r²SCAN run on kilchoanite (tricalcium disilicate) finished: mean atomic volume = 13.3 Å^3/atom; vs lab value: volume = 13.35 Å³/atom (diffraction)
PBE0 run on cubic Pt2Dy2O7 (Fd-3m, #227) finished: mean atomic volume = 11.9 Å^3/atom
HSE run on triclinic Hf2ON2 (P1, #1) finished: mean atomic volume = 12.7 Å^3/atom
r²SCAN run on tetragonal Zr4ScN5 (I4/m, #87) finished: mean atomic volume = 11.9 Å^3/atom
HSE run on ScIn(BO3)2 (R-3) finished: mean atomic volume = 10.2 Å^3/atom
r²SCAN run on orthorhombic Cd2MgSe3 (Cmc2_1, #36) finished: mean atomic volume = 28.0 Å^3/atom
HSE run on rhombohedral Ga2SrP2 (R-3m, #166) finished: mean atomic volume = 22.5 Å^3/atom
HSE run on La2ZnTiO6 (P21/c) finished: mean atomic volume = 12.3 Å^3/atom; vs lab value: volume = 12.33 Å³/atom (diffraction)
r²SCAN run on ThPtAl6 (P4/mmm) finished: mean atomic volume = 19.0 Å^3/atom
r²SCAN run on tetragonal AlAg2BS4 (I-4, #82) finished: mean atomic volume = 18.6 Å^3/atom
r²SCAN run on hexagonal Pb3Zr5 (P6_3/mcm, #193) finished: mean atomic volume = 23.6 Å^3/atom; vs lab value: volume = 23.04 Å³/atom (diffraction)
HSE06+D3 run on tetragonal SnCdAg2Te4 (I-42m, #121) finished: mean atomic volume = 32.2 Å^3/atom
r2SCAN+rVV10 run on Ta4SeS (P4mm) finished: mean atomic volume = 17.9 Å^3/atom
r2SCANh run on tetragonal TiZr3O8 (I-42m, #121) finished: mean atomic volume = 11.0 Å^3/atom
r²SCAN run on rhombohedral Pd5Mg (R32, #155) finished: mean atomic volume = 15.1 Å^3/atom
r²SCAN run on rhombohedral BiCa3O6 (R-3, #148) finished: mean atomic volume = 15.2 Å^3/atom